Calculations on Po3TeSe8 in C2 with HSE06+D3(BJ) yield an average volume per atom of 27 Å^3/atom.
Calculations on Y2CuAgSn in Amm2 (at 4 GPa) with r2SCAN meta-GGA yield a unit cell dimension a of 3.525 Å, a b-axis lattice constant of 4.369 Å, a unit-cell parameter c of 13.91 Å, a D_calc of 7.253 g/cm3, a mean nearest-neighbour (NN) spacing of 2.773 Å and a minimum distance from Ag to its nearest neighbors of 2.589 Å.
Calculations on K2LiIrCl6 in I4/m with HSE12s (remark: doubtful) yield a CBM effective mass of 1.07 mₑ.
With MACE-MPA-0 (machine-learned potential), we obtain for intermetallic Cr4In in I4/m a lowest optical-branch frequency at the BZ center (negative for an imaginary mode) of 141.8 cm-1.
With HISS, we obtain for CdVO3 (cadmium vanadium oxide) in Cmcm an average volume per atom of 16 Å^3/atom. When CdVO3 (Pnma) is measured, the volume is 13.39 Å³/atom (diffraction).
Calculations on ordered CdSe0.2Te0.8 in I-4m2 with HSE06 hybrid DFT yield a calculated energy gap of 1.4 eV. In the lab, CdSe0.2Te0.8 (alloy, F-43m) shows a band gap of 1.43 eV (photoluminescence).
With HSE12s+SOC, we obtain for Mg3Ir2RhSi3 (magnesium iridium rhodium silicide) in P-62m an average volume per atom of 14 Å^3/atom.
With PET-OMAD-S (machine-learned potential), we obtain for In2AlNAs2 in P3m1 a K0 of 72 GPa.
With HSE06 hybrid DFT, we obtain for Pb5Se4Te in R-3m (-1% biaxial strain in the (0001) plane) a lowest optical-branch frequency at the BZ center (negative for an imaginary mode) of 22.54 cm-1.
Calculations on PbSnGe2Te6 in P312 with LAK yield a calculated energy gap of 0.0 eV.
With r2SCAN+rVV10, we obtain for intermetallic BaMn2Bi2 in I4/mmm a calculated energy gap of 0.4 eV.
Calculations on ordered Ga0.2Al0.8Sb0.6As0.4 in R3m with GGA-PBEsol yield an average volume per atom of 27 Å^3/atom.